First-principles data

We ran DFT-PBEsol on PtCu3 [Pm-3m] and found that its mean density of states in a window of roughly ±0.2 eV centred on EF is 0.451 states/eV per atom.
When Sr₃ZrTi₂O₉ [P3̄m1] (strained +1.5% in shear between [112̄0] and [0001]) is calculated with optB88-vdW, the CBM effective mass is 0.62 m₀.
As measured, unstrained ZrTiO4 (alloy, Pbcn) has a band gap of 3.65 eV (diffuse reflectance at room temperature). When ZrTiO4 [Cmmm] (+3% uniaxial strain along [001]) is calculated with DFT-PBEsol, the computed band-gap energy is 2.05 eV.
Measurements on GeTe (R3m) find a hole mass of 0.3 m_e (2e+20 carriers per cm³, density-of-states). When rhombohedral GeTe ((112̄0) biaxial strain, ε∥ = +1.6%, ε⊥ = 0) is calculated with WC, the hole effective mass mh* harmonically averaged over directions is 0.155 m₀.
We ran DFT-PBE on Fe₃Cu₂Zn₈ [I4̄2m] and found that its V/N is 13.5 Å³ per atom.
When cubic PbZrO₃ [Pm3̄m] is calculated with DFT-PBE, the computed smallest direct gap is 2.458 eV.
When colquiriite-type LiCaCrF₆ is calculated with DFT-r2SCAN, the highest spin magnetic moment among all atomic sites is 2.870 μ_B.
We ran MACE-MPA-0 (machine-learned potential) on ordered PdNiGe₀.₅Si₁.₅ [Pm] and found that its E_f is -0.48 eV per atom.
When Sn2GeC [Pmm2] is calculated with PBE+D3(BJ), the V/N is 21.4 Å³ per atom.
We ran DFT-PBE on CoZnTe2 [P3m1] and found that its E_f is -0.08 eV per atom.
When CuGaF₄ [R3̄m] is calculated with DFT (LDA), the magnetic moment per atom is 0.01 μB per atom.
Experimentally, unstrained Cd0.5Zn0.5C2N2S2 (I-4) has a = 11.135, c = 4.376 Å (X-ray diffraction). We ran DFT-PBEsol on ordered Cd₀.₅Zn₀.₅C₂N₂S₂ [I4̄] ((001)-plane biaxial strain: +2.4%) and found that its unit-cell parameter a is 11.29 angstrom, its cell parameter along the c axis is 4.477 angstrom, its density is 2.385 g/cm³, its mean nearest-neighbour distance is 1.460 angstrom, its shortest bond length from C to its first coordination sphere is 1.175 angstrom and its distance from carbon to the furthest atom in its first coordination sphere is 1.175 angstrom.
We ran PET-OMAD-S (machine-learned potential) on TiSnS₄ [Imma] ((100)-plane biaxial strain: +1.5%) and found that its total energy per atom referenced to zero strain is 2.600 meV atom⁻¹ and its direction-averaged in-plane stress σip (positive for tension) is 1.290 GPa.
When Sn6ZnS7 [I-4m2] (on the lattice of Cd6ZnS7) is calculated with DFT (LDA), the mean density of states in a window of roughly ±0.4 eV centred on EF is 0.390 states/eV per atom.
We ran DFT-PBEsol on TiSiN₂O [Cc] (+0.5% [001] uniaxial strain) and found that its lowest zone-centre optic mode frequency (negative when imaginary) is 140.4 cm^-1.
When LuInGa2O6 [R3] is calculated with DFT-PBE, the E_f is -2.16 eV per atom.
We ran DFT-PBE on Mn₃Ni₃BiP₂ [P6̄] and found that its mean density of states in a window of roughly ±0.2 eV centred on EF is 0.725 states/eV per atom, its spin polarization near EF is -10.46 % and its highest spin magnetic moment among all atomic sites is 2.781 μ_B.
We ran rVV10 on MnFe₂Co [Cmmm] and found that its mean density of states in a window of roughly ±0.2 eV centred on EF is 1.378 states/eV per atom, its average band velocity magnitude at EF is 2.490 10⁵ m/s, its spin polarization near EF is 0.51 % and its highest spin magnetic moment among all atomic sites is 2.179 μ_B.
We ran DFT-PBE on Ti₅SiN₈ [F4̄3m] and found that its CBM effective mass is 0.26 m₀.
When hexagonal BaVSe3 [P63/mmc] (spins ferromagnetic) is calculated with MS2 (remark: doubtful: it includes the strain energy of another functional's geometry), the E_f is -1.33 eV per atom.
When Y₄Se₃ [R3̄m] is calculated with DFT-PBEsol (remark: doubtful), the cell parameter along the c axis is 38.99 angstrom.
We ran DFT (LDA) on Ce₃Sn [Pm3̄m] and found that its V/N is 24.8 Å³ per atom.
We ran PET-MAD-S 1.6 (machine-learned potential) on ordered Cd₀.₂Zn₀.₈S₀.₆Se₀.₄ [R3m] and found that its Voigt–Reuss–Hill shear modulus is 26.58 GPa, its isotropic Young's modulus in the Voigt–Reuss–Hill (VRH) scheme is 70.19 GPa, its elastic tensor component C11 is 101.8 GPa, its elastic tensor component C12 is 48.46 GPa, its elastic tensor component C13 is 40.66 GPa and its elastic tensor component C33 is 123.2 GPa.
We ran DFT-PBEsol on AgCuSe [P4/nmm] (+1.5% uniaxial strain along [110]) and found that its avg. transverse strain εT is -0.644 %.
We ran PET-OMat-S+D3(BJ) (machine-learned potential) on PbBiO2Cl [Cmcm] (-1% biaxial strain in the (100) plane) and found that its total energy per atom referenced to zero strain is 1.449 meV atom⁻¹ and its direction-averaged in-plane stress σip (positive for tension) is -1.203 GPa.
When ordered Hf₀.₅Zr₀.₂₅Ti₀.₂₅Se₂ [I4̄] is calculated with DFT-PBE (remark: doubtful: the gap is so narrow that the bands may be inverted), the hole effective mass mh* harmonically averaged over directions is 0.320 m₀.
When CoZnO₂ [P3m1] (magnetic ordering: ferromagnetic) is calculated with DFT-PBEsol, the unit-cell parameter a is 3.189 angstrom, the cell parameter along the c axis is 5.238 angstrom, the density is 5.625 g/cm³ and the mean nearest-neighbour distance is 1.952 angstrom.
We ran optB88-vdW on HgBr [I4/mmm] (+0.8% uniaxial strain along [100]) (remark: doubtful) and found that its hole effective mass mh* harmonically averaged over directions is 0.679 m₀.
We ran DFT-PBEsol on TiIrBr6 [C2/c] and found that its highest spin magnetic moment among all atomic sites is 1.075 μ_B.
We ran HSE06@PBE on AlIn₂Ga₃N₆ [Cm] (+1% [100] uniaxial strain) and found that its computed smallest direct gap is 2.016 eV.
When MgCuO₂ [Amm2] is calculated with r2SCAN+rVV10, the mean density of states in a window of roughly ±0.4 eV centred on EF is 0.283 states/eV per atom.
We ran DFT-r2SCAN on Co₃Pd [P6̄m2] and found that its magnetic moment per atom is 1.46 μB per atom.